Q: What does r²SCAN give for SrGeF6 (R-3m)?
A: The effective hole mass parallel to the ab plane is 2.2 mₑ and the c-axis hole effective mass is 9.6 mₑ.

Q: What does r²SCAN give for CeEuAgSi3 (Fmmm)?
A: The density of states at the Fermi energy is 0.60 per eV per atom.

Task: estimate the r²SCAN+rVV10 result for C14H14IN3O3S (P-1).
Answer: conduction-band density-of-states effective mass 12 mₑ, effective density of states in the conduction band at 300 K 1.1e+21 cm^-3, energy offset of the second conduction band from the first 0.03 eV, mh 9.0 mₑ, density-of-states mass md* for holes 6.7 mₑ and hole effective density of states (Nv) at 300 K 4.3e+20 cm^-3

Q: What does r²SCAN give for FeRhPd2 (P4mm)?
A: The electric field gradient (EFG) Vzz at iron nuclei is -0.47 ×10²¹ V/m², the asymmetry parameter η of the Fe EFG tensor is 0.00, the electric field gradient (EFG) Vzz at rhodium nuclei is 1.47 ×10²¹ V/m² and the asymmetry parameter η of the Rh EFG tensor is 0.00.

Task: estimate the r²SCAN result for Ca6Mg5Ga (Immm).
Answer: ρλ along the worst axis 17.1 ×10⁻¹⁶ Ω m²

Q: What does r²SCAN+rVV10 give for C12H10Cl2N2O6 (P-1)?
A: The second-order elastic constant C45 is -1.1 GPa, the second-order elastic constant C46 is 11.4 GPa and the second-order elastic constant C56 is -3.1 GPa.

Q: What does r²SCAN give for Mg2Pd5Au2 (C2/m)?
A: The ΔEf is -0.45 eV/atom.

Task: estimate the r²SCAN+rVV10 result for PdZrTe3 (P21/m).
Answer: real part of the dielectric function at 633 nm 5.6 and imaginary dielectric function ε2(633 nm) 11

Q: What does r²SCAN+U give for CoCmO3 (R-3c)?
A: The VB1–VB2 splitting in the spin channel of the VBM is 0.00 eV.

Task: estimate the r²SCAN+U result for EuCd2P2 (P-3m1).
Answer: average spin moment ms per Eu site including the moments it induces 6.99 μ_B

Q: What does r²SCAN+U give for Sr6Ti3MoO14 (Pmm2)?
A: The second-order elastic constant C11 is 314 GPa, the second-order elastic constant C12 is 80.0 GPa, the second-order elastic constant C13 is 87.5 GPa, the second-order elastic constant C22 is 290 GPa, the second-order elastic constant C23 is 91.6 GPa and the second-order elastic constant C33 is 270 GPa.

Task: estimate the r²SCAN+rVV10 result for Y4ZnTe3 (Cmmm).
Answer: second-order elastic constant C44 19.3 GPa, second-order elastic constant C55 66.8 GPa and second-order elastic constant C66 24.4 GPa

Task: estimate the r²SCAN+rVV10 result for Ba2ZnZrSe5 (Cmc21).
Answer: effective mass of electrons 0.56 mₑ

Q: What does r²SCAN give for KNb3O8 (Cmcm)?
A: The V/N is 15.1 Å^3/atom.
Experiment gives it a volume of 14.91 Å³/atom (diffraction).

Task: estimate the r²SCAN+U result for LiCuNiF6 (P42nm).
Answer: magnetization M 0.00 μB/atom

Task: estimate the r²SCAN+U result for BaCo2(PO4)2 (P-3).
Answer: second-order elastic constant C11 111 GPa, second-order elastic constant C12 69.5 GPa, second-order elastic constant C13 60.1 GPa, second-order elastic constant C33 105 GPa, second-order elastic constant C44 22.5 GPa and second-order elastic constant C14 7.5 GPa

Q: What does r²SCAN shifted to the HSE06 gap give for AcScNpO6 (P-31c)?
A: The n⊥c (λ = 589 nm) is 2.08 and the refractive index at 589 nm for light polarized along c is 1.96.

Q: What does r²SCAN give for RbNdP4O12 (P21/c)?
A: The electric field gradient (EFG) Vzz at rubidium nuclei is -3.73 ×10²¹ V/m², the asymmetry parameter η of the Rb EFG tensor is 0.55, the Rb quadrupolar coupling constant CQ (absolute value) is 12.0 MHz and the frequency of the uppermost Rb NQR line is 6.31 MHz.

Task: estimate the r²SCAN result for CoRh6Zn (C2/m).
Answer: second-order elastic constant C11 404 GPa, second-order elastic constant C12 190 GPa, second-order elastic constant C13 139 GPa, second-order elastic constant C22 345 GPa, second-order elastic constant C23 191 GPa and second-order elastic constant C33 399 GPa

Task: estimate the r²SCAN result for Ba2AmTaO6 (C2/m).
Answer: minimum tantalum–oxygen bond distance d_min 2.00 Å, minimum americium–oxygen bond distance d_min 2.31 Å and minimum barium–oxygen bond distance d_min 2.71 Å

Task: estimate the HSE06 result for GdPtSbO6 (P312).
Answer: calculated electronic band gap 4.07 eV

Task: estimate the r²SCAN+rVV10 result for In2Ga3As3S3 (Pmm2).
Answer: energy above the ground-state hull 35 meV per atom, cohesive energy 3.54 eV/atom and crystal density 4.69 g/cc

Task: estimate the r²SCAN result for La12InSi6 (Im-3).
Answer: V/N 31.1 Å^3/atom

Q: What does r²SCAN give for YCoIrSi2 (I-4m2)?
A: The dip position in the reflection spectrum is 520 nm and the minimum reflectance of the dip is 38 %.